Calculated properties

We ran DFT (PBEsol) on ordered Hg₀.₆Zn₀.₄Se (R3m, rhombohedral) and found that its formation energy is -0.36 eV per atom.
When CsSiSe3 (P-1) is calculated with r²SCAN-L, the formation energy is -0.81 eV per atom.
We ran PET-OMAD-S (machine-learned potential) on CdPb4S5 (Immm) and found that its formation energy is -0.54 eV per atom.
When Fe₂NiSi (F-43m, cubic) is calculated with RPA@PBEsol (remark: doubtful: it includes the strain energy of another functional's geometry), the formation energy is -0.24 eV per atom.
We ran HSE06 hybrid DFT on germanium monoselenide (R-3m, rhombohedral) and found that its theoretical band gap is 0.22 eV. As measured, GeSe (orthorhombic distorted rocksalt, Pnma) has a band gap of 1.1 eV.
When BSi₂As (I-42d, tetragonal) (biaxially strained by -0.5% in the (100) plane) is calculated with HSE06 hybrid DFT, the lowest optical phonon at the zone centre (negative if imaginary) is 156.8 cm⁻¹.
We ran r2SCAN meta-GGA on MgY₃N (Pm-3m, cubic) and found that its density of states within about 0.2 eV of the Fermi level is 1.003 states/eV per atom, its shear modulus (Hill average) is 51.03 GPa, its Young's modulus (Hill average) is 125.1 GPa, its elastic constant C11 is 129.8 GPa, its elastic constant C12 is 48.91 GPa and its elastic constant C44 is 59.60 GPa.
When NbIr₅ (Cmmm, orthorhombic) is calculated with MACE-MPA-0 (machine-learned potential), the lowest optical phonon at the zone centre (negative if imaginary) is 94.75 cm⁻¹.
We ran DFT (PBEsol) on ordered Zn₀.₅Cd₀.₅O (P4/mmm, tetragonal) and found that its lowest optical phonon at the zone centre (negative if imaginary) is -96.79 cm⁻¹.
When Y₃ScO₆ (R-3, rhombohedral) (uniaxial strain ∥ [11-20]: +1%) is calculated with HSE06 hybrid DFT, the theoretical band gap is 6.20 eV.
We ran r²SCAN+rVV10+SOC on Cu5Ag3 (Amm2) and found that its formation energy is 0.13 eV per atom.
When PbSn₄SeTe₄ (I4mm, tetragonal) (+3% (100) biaxial strain, out-of-plane dimension fixed) is calculated with N12, the theoretical band gap is 0.21 eV.
We ran DFT (PBEsol) on SrCa₂Sb₂ (P-3m1, trigonal) and found that its static dielectric constant is 14.3.
When Sc₂BiSe (R-3m, rhombohedral) is calculated with rev-vdW-DF2, the elastic constant C13 is 53.82 GPa, the elastic constant C33 is 112.8 GPa, the elastic constant C44 is 57.00 GPa, the Poisson's ratio (Hill average) is 0.260, the longitudinal speed of sound in a polycrystal is 4.333 km/s and the transverse speed of sound in a polycrystal is 2.469 km/s.
When BiSb₃S₆ (Cm, monoclinic) is calculated with rVV10, the bulk modulus is 28 GPa.
When hexagonal InGaO₃ is calculated with r2SCAN meta-GGA, the formation energy is -1.97 eV per atom.
We ran WC on ordered Ge₀.₁₂₅Si₀.₈₇₅C (P-4m2, tetragonal) (remark: doubtful: it includes the strain energy of another functional's geometry) and found that its formation energy is -0.17 eV per atom.
When 3R-molybdenum(IV) selenide (R3m, rhombohedral) (uniaxial strain ∥ [1-100]: +0.5%) is calculated with PET-MAD-S 1.6+D3(BJ) (machine-learned potential) (remark: without LO-TO splitting), the highest zone-center phonon frequency is 354 cm⁻¹. Measurements on MoSe2 (bilayer, P63/mmc) find a highest zone-centre phonon of 354 cm⁻¹ (few layers, 2 layers, 4 K, near-resonant Raman).
When ordered Sr₀.₅Ca₀.₅SO₄ (R-3, rhombohedral) is calculated with r²SCAN+D4, the lowest optical phonon at the zone centre (negative if imaginary) is 73.79 cm⁻¹, the mean electronic relative permittivity is 2.643, the long-wavelength refractive index (mean over directions) is 1.626 and the birefringence (extraordinary less ordinary index) is -0.018.
When Pt2CuAl (Pmmm) is calculated with r2SCAN meta-GGA, the transverse speed of sound in a polycrystal is 2.369 km/s and the elastic Debye temperature is 330.1 K.
We ran TM on Ba2SrO3 (Cmcm) (at 1.5 GPa) and found that its volume is 18.8 Å³ per atom.
We ran SevenNet-l3i5 (machine-learned potential) on Hf2Nb5 (R-3m) (remark: doubtful: it relaxed to a cell whose proportions differ from the given one's by over 8%; without LO-TO splitting) and found that its highest zone-center phonon frequency is 206 cm⁻¹.
We ran DFT (PBEsol) on Ba₃SrNb₂O₉ (P-3m1, trigonal) (+2.4% (0001) biaxial strain, out-of-plane dimension fixed) (remark: without LO-TO splitting) and found that its highest zone-center phonon frequency is 792 cm⁻¹.
When RhSi2 (Fm-3m) is calculated with PET-OMat-S (machine-learned potential), the lowest optical phonon at the zone centre (negative if imaginary) is 264.7 cm⁻¹.
When Cr₆MnCoSn₄ (I4mm, tetragonal) is calculated with N12 (remark: doubtful), the formation energy is 0.13 eV per atom.
When PbZnS2 (R-3m) is calculated with DFT-LDA, the theoretical band gap is 0.00 eV.
We ran r2SCAN meta-GGA on HfCoGe2 (P4/nmm) (+1.5% biaxial strain in the (110) plane) and found that its theoretical band gap is 0.00 eV.
We ran DFT-LDA on Cu₂ZnGeTe₂Se₂ (P1, triclinic) and found that its volume is 23.1 Å³ per atom.
When Nb₃C₂ (R-3c, rhombohedral) (with the lattice vectors of Zr₃C₂) is calculated with DFT (PBEsol) (remark: doubtful), the resistivity at 300 K is 104.9 μΩ cm.
We ran vdW-DF3-opt1 on BeTe (F-43m) (+2.4% biaxial strain in the (110) plane) and found that its theoretical band gap is 1.80 eV. When unstrained BeTe (F-43m) is measured, the band gap is 2.8 eV.
We ran mTASK on InBiOTe (Cmme, orthorhombic) (P = 1.5 GPa) and found that its density of states within about 0.2 eV of the Fermi level is 0.364 states/eV per atom.
We ran DFT (PBEsol) on Cs₃NaSe (Pm-3m, cubic) and found that its bulk modulus is 8 GPa.